Computed values

Crystal  Space group  Theory  Remark  Result  observed
orthorhombic perovskite NdScO3  -  PBE0  4f levels left out  calculated least direct gap 6.93 eV; calculated band gap with spin-orbit coupling 6.90 eV  NdScO3 (Pnma): band gap = 5.52 eV (film, ellipsometry), optical gap = 5.52 eV (extrapolated as a direct edge, at an unstated temperature, by spectroscopic ellipsometry, on a film)
LiNbO2  P63/mmc  HSE06 hybrid DFT  -  calculated least direct gap 2.41 eV  -
MgMnTe2  P-4m2  r²SCANh  -  calculated least direct gap 3.29 eV; density 4.24 g/cm³; energy above competing phases 2 meV/atom  -
monoclinic CuTaO3  C2/m  HSE06 hybrid DFT  -  calculated least direct gap 3.05 eV; calculated band gap with spin-orbit coupling 2.95 eV; density 6.87 g/cm³; energy above competing phases 8 meV/atom  CuTaO3 (R-3c): band gap = 2.23 eV (powder, diffuse reflectance)
cubic double perovskite Ba2GdRuO6  -  r2SCAN meta-GGA  -  calculated least direct gap 1.07 eV; calculated band gap with spin-orbit coupling 0.93 eV  -
orthorhombic Cd2ZnSe2S  Imm2  HSE06 hybrid DFT  -  calculated least direct gap 1.76 eV; calculated band gap with spin-orbit coupling 1.69 eV  -
Ba2ZnSb2  Ibam  HSE06 hybrid DFT  -  calculated least direct gap 1.02 eV  -
orthorhombic Na2PtS2  Cmc21  HSE06+D3  -  calculated least direct gap 2.86 eV; calculated band gap with spin-orbit coupling 2.32 eV; density 5.44 g/cm³; energy above competing phases -30 meV/atom  -
tetragonal Ag2TeF6  P42/mnm  r²SCAN0  -  calculated least direct gap 5.40 eV; density 4.92 g/cm³; energy above competing phases 114 meV/atom  -
TaON  C2/m  HSE06 hybrid DFT  -  calculated least direct gap 3.66 eV  smallest direct gap = 2.59 eV (powder, optical)
2H-LiTaS2  P63/mmc  HSE06 hybrid DFT  -  calculated least direct gap 2.15 eV  -
tetragonal Ba3Lu2O6  I4/mmm  HSE06 hybrid DFT  -  calculated least direct gap 3.87 eV  -
CuGaSiSe4  I-4  HSE06 hybrid DFT  -  calculated least direct gap 2.66 eV; density 4.80 g/cm³; energy above competing phases 18 meV/atom  CuGaSiSe4 (tetragonal): density = 4.74 g/cm³
trigonal NdPdI  P-3m1  HSE06 hybrid DFT  4f levels left out  calculated least direct gap 0.92 eV  -
cubic Ba2InTaO6  Fm-3m  HSE06 hybrid DFT  -  calculated least direct gap 5.97 eV; calculated band gap with spin-orbit coupling 5.88 eV; density 7.77 g/cm³; energy above competing phases -65 meV/atom  -
orthorhombic GeSe2  Ibam  HSE06 hybrid DFT  -  calculated least direct gap 1.96 eV  GeSe2 (P21/c): band gap = 2.5 eV (crystalline)
orthorhombic Sr2Ga2O5  Pbca  HSE06 hybrid DFT  -  calculated least direct gap 4.83 eV; calculated band gap with spin-orbit coupling 4.83 eV; density 5.05 g/cm³; energy above competing phases 8 meV/atom  -
tetragonal Ba3Sc2O5Br2  I4/mmm  HSE06+D3  -  calculated least direct gap 5.44 eV; density 5.61 g/cm³; energy above competing phases -13 meV/atom  -
orthorhombic Mg2ZnS3  Cmc21  r²SCAN+rVV10  -  calculated least direct gap 3.68 eV  -
triclinic NaC10NF14  P-1  HSE06 hybrid DFT  -  calculated least direct gap 4.20 eV  -
BaCoO2  P3121  r²SCAN+U  -  calculated least direct gap 1.91 eV  -
trigonal Sc2MoO6  P321  r²SCANh  -  calculated least direct gap 3.65 eV; calculated band gap with spin-orbit coupling 3.51 eV; density 4.50 g/cm³; energy above competing phases 39 meV/atom  -
Mg3Nb2O8  I41/a  HSE06 hybrid DFT  -  calculated least direct gap 5.35 eV  -
rhombohedral Mg2MnWO6  R3  r²SCAN+U  -  calculated least direct gap 2.50 eV; calculated band gap with spin-orbit coupling 2.31 eV  -
TlBiP2Se6  P21/c  HSE06 hybrid DFT  -  calculated least direct gap 1.94 eV  -
monoclinic Ag4HgGe2S7  Cc  HSE06 hybrid DFT  -  calculated least direct gap 1.68 eV; calculated band gap with spin-orbit coupling 1.62 eV  -
orthorhombic ordered Sc0.25Al0.75N  Amm2  HSE06 hybrid DFT  -  calculated least direct gap 4.38 eV; density 3.32 g/cm³; energy above competing phases 203 meV/atom  -
orthorhombic SrTa2N4  Cmcm  HSE06 hybrid DFT  -  calculated least direct gap 1.42 eV  -
triclinic ordered CuCd0.5Zn1.5GaS4  P1  HSE06 hybrid DFT  -  calculated least direct gap 2.50 eV  -
orthorhombic BaNb2O6  C2221  r²SCANh  -  calculated least direct gap 4.38 eV; calculated band gap with spin-orbit coupling 4.32 eV; density 5.64 g/cm³; energy above competing phases 7 meV/atom  band gap = 3.84 eV (powder, diffuse reflectance); BaNb2O6 (phase not stated): density = 5.44 g/cm³
NdCu3S3  R-3  HSE06 hybrid DFT  4f levels left out  calculated least direct gap 2.37 eV; calculated band gap with spin-orbit coupling 1.98 eV  -
orthorhombic Pb3SiO8  Immm  HSE06 hybrid DFT  -  calculated least direct gap 0.72 eV  -